Computed values

| Crystal | Space group | System | expt. | Functional | Remark | Result |
|---|---|---|---|---|---|---|
| SrBiSe2F | - | Ge substituting for Bi in a sheet, 1 in 4 | - | r2SCAN | doubtful: the cells may differ in a second way, such as a distortion that only some of them made, so their differences needn't come from the stated change | a-axis lattice constant 4.140 angstrom; height difference Δz between the highest and lowest atoms 11.68 angstrom; relative change in area per atom 0.358 % |
| CuPt2Y | P4/mmm, No. 123 | nickel replacing platinum (Ni(Pt)), 1 in every 16 substituted | - | r2SCAN | - | a-axis lattice constant 4.113 angstrom; length of lattice vector c 3.919 angstrom; average nearest-neighbor distance at the 12-coordinate dopant site 2.836 angstrom; relative change in mean atomic volume -0.690 % |
| NiPtY2C | P4/mmm, No. 123 | palladium replacing nickel (Pd(Ni)), 1 in every 6 substituted | - | PBEsol | - | a-axis lattice constant 4.900 angstrom; length of lattice vector c 3.629 angstrom; average nearest-neighbor distance at the 2-coordinate dopant site 1.951 angstrom; relative change in mean atomic volume 1.157 % |
| kyanite (Al2SiO5) | - | manganese replacing aluminum (Mn(Al)) (site 4 of 4), 1 in every 8 substituted | - | HSE06 | - | a-axis lattice constant 5.634 angstrom; b-axis length 7.199 angstrom; length of lattice vector c 7.874 angstrom; average nearest-neighbor distance at the 6-coordinate dopant site 1.992 angstrom; relative change in mean atomic volume 1.982 % |
| Sn3Pt2 | P63/mmc, No. 194 | cadmium replacing tin (Cd(Sn)) (10-fold site), with 4.17% cadmium | - | r2SCAN | - | a-axis lattice constant 4.355 angstrom; length of lattice vector c 13.11 angstrom; average nearest-neighbor distance at the 10-coordinate dopant site 3.044 angstrom; relative change in mean atomic volume -0.271 % |
| gallium(III) antimonide-I | - | - | a = 6.096 Å (zincblende, 300 K) | r2SCAN | - | a-axis lattice constant 6.130 angstrom |
| chalcopyrite magnesium silicon arsenide | - | yttrium replacing magnesium (Y(Mg)), 1 in every 16 substituted | - | r2SCAN | - | a-axis lattice constant 5.955 angstrom; length of lattice vector c 10.63 angstrom; average nearest-neighbor distance at the 4-coordinate dopant site 2.771 angstrom; relative change in mean atomic volume 0.694 % |
| Mg2LaNbN4 | Pmn21 | Ce substituting for La, 1 in 4 | - | PBEsol | - | a-axis lattice constant 7.340 angstrom; b-axis length 5.971 angstrom; length of lattice vector c 5.389 angstrom; average nearest-neighbor distance at the 4-coordinate dopant site 2.344 angstrom; relative change in mean atomic volume -0.448 % |
| GeTe | - | sheet | - | HSE06 | - | a-axis lattice constant 3.910 angstrom; height difference Δz between the highest and lowest atoms 1.539 angstrom |
| ordered Cd0.25Zn0.75O | Pmm2, No. 25 | nickel replacing zinc (Ni(Zn)) (site 2 of 2), 1 in every 12 substituted | - | r2SCAN | - | a-axis lattice constant 3.269 angstrom; b-axis length 6.619 angstrom; length of lattice vector c 4.743 angstrom; average nearest-neighbor distance at the 4-coordinate dopant site 1.960 angstrom; relative change in mean atomic volume -0.308 % |
| ZnAgHf | - | (11-20)-oriented film, around 9 Å in thickness | - | PBEsol | - | a-axis lattice constant 2.881 angstrom; b-axis length 7.829 angstrom; mean nearest-neighbor separation 2.708 angstrom; height difference Δz between the highest and lowest atoms 7.020 angstrom |
| Cu5AgPd2 | I4/mmm, No. 139 | gold replacing copper (Au(Cu)) (next to 2 Ag, 6 Cu and 4 Pd), 1 in every 20 substituted | - | r2SCAN | - | a-axis lattice constant 5.424 angstrom; length of lattice vector c 7.252 angstrom; average nearest-neighbor distance at the 12-coordinate dopant site 2.716 angstrom; relative change in mean atomic volume 1.648 % |